According to r2SCAN, from the optical spectrum, hexagonal palladium silicide (wavelength: 633, thickness: 10) has a plasma energy of the free electrons of 4.51 eV. Experimentally, it has a plasma energy of 2.8 eV (Drude fit to optical constants). At the DFT (r2SCAN) level, L12 FePd3 shows a volume of 14.4 Å³/atom. At the DFT (r2SCAN) level, a (3-1-21) slab of Ba1 Ga2 Ge15 In6 Sr3 (R3, rhombohedral) (remark: perhaps lowered by a distortion) shows a surface energy of 0.72 J/m2. At the DFT (r2SCAN) level, Ga5 Rh1 (I4/mcm, tetragonal) shows a resistivity at 300 K of a square wire 8 nm wide in r2SCAN of 64.9 μΩ cm. According to r2SCAN+rVV10, CaY7Bi2Se6 (Fm-3m) has a net magnetic moment of 0.00 μB/atom. At the HSE06+D3 level, F2 O6 S2 Se4 (P-1, triclinic) shows a volume of 17.0 Å³/atom. According to r2SCAN+rVV10, Hg1 S4 Tl2 (I-42m, tetragonal) has a density of 6.73 g/cm³ and a cohesive energy of 2.73 eV/atom. At the DFT (r2SCAN) level, LiAg3Si2P4 (C2) shows a density of 4.66 g/cm³, an energy above competing phases of 3 meV/atom and a cohesive energy of 3.55 eV/atom. According to DFT (r2SCAN), Bi3 Ir1 O7 (Cmcm, orthorhombic) has a density of 10.03 g/cm³, an energy above competing phases of 32 meV/atom, a cohesive energy of 4.22 eV/atom and a states at Fermi level of 0.26 per eV per atom. At the r2SCAN+rVV10 level, As1 Cu1 S1 (Imm2, orthorhombic) shows a net magnetic moment of 0.00 μB/atom. According to DFT (r2SCAN), a (100) slab of Al2 Be1 S4 (Fd-3m, cubic) has an ionization energy of 6.28 eV. According to r2SCAN+U, Cr1 Li1 O4 Pt1 (P4_122, tetragonal) has a volume of 10.8 Å³/atom.